ScMo5 (#12)
functional: MACE-MPA-0 (machine-learned potential)
volume per atom: 16.4 Å3/atom

FePt6Ni (#123)
functional: MACE-MPA-0 (machine-learned potential)
volume per atom: 14.8 Å3/atom

Li2HgSiS3Se (#9)
functional: PET-OMat-S (machine-learned potential)
volume per atom: 22.3 Å3/atom

Zr5Ru4In (#123), +2.4% uniaxial deformation along [100]
functional: PET-OMAD-S (machine-learned potential)
volume per atom: 18.1 Å3/atom

CS2 (carbon disulphide) (#136), at p = 0.5 GPa
functional: rVV10
volume per atom: 24.4 Å3/atom

HfIrSb (#111)
functional: GGA-PBEsol
volume per atom: 21.1 Å3/atom

ZrGaAl2 (#123)
functional: GGA-PBEsol
volume per atom: 16.7 Å3/atom

Hg7S2Te5 (R3m)
functional: Stillinger-Weber (force field)
volume per atom: 31.0 Å3/atom

Cd7STe6 (#119)
functional: GGA-PBEsol
volume per atom: 32.7 Å3/atom

Ni3Sb4 (#12), at p = 5 GPa
functional: PET-OMat-S (machine-learned potential)
volume per atom: 18.0 Å3/atom

BaTiSb2 (#63)
functional: GGA-PBEsol
volume per atom: 29.9 Å3/atom

Cd2Sn2SiO8 (#12)
functional: r²SCAN
volume per atom: 12.9 Å3/atom

NbPt (Pm-3m)
functional: r²SCAN
volume per atom: 16.9 Å3/atom

YCuSi (#129), at p = 6 GPa
functional: AM05
volume per atom: 16.9 Å3/atom
expt.: YCuSi (P63/mmc) at ambient pressure: volume 18.49 Å³/atom (diffraction)

Ir3Pd5 (#65)
functional: vdW-DF2
volume per atom: 16.5 Å3/atom

NaPb2GaO4 (#121)
functional: LDA
volume per atom: 16.7 Å3/atom

Mg2STe (#122)
functional: GGA-PBEsol
volume per atom: 27.4 Å3/atom

Ca2LiGa3Al4 (#115)
functional: vdW-DF3-opt1
volume per atom: 19.5 Å3/atom

TaRu2RhAl2 (#99)
functional: GGA-PBEsol
volume per atom: 14.1 Å3/atom

InAs (indium(III) arsenide) (#187)
functional: HSE06
volume per atom: 22.2 Å3/atom
expt.: InAs (F-43m): volume 27.79 Å³/atom (diffraction)

MnPd11 (#71), -0.8% isotropic strain within the (001) plane
functional: PET-OMat-S (machine-learned potential)
remark: not the ground state
volume per atom: 15.1 Å3/atom

CsRbPdGe2 (P-6m2)
functional: GGA-PBEsol
volume per atom: 43.3 Å3/atom

G-phase MnAl12, at p = 5 GPa
functional: PET-OMAD-S (machine-learned potential)
volume per atom: 14.9 Å3/atom

Cs2SO3 (P-3m1)
functional: GGA-PBEsol
volume per atom: 23.0 Å3/atom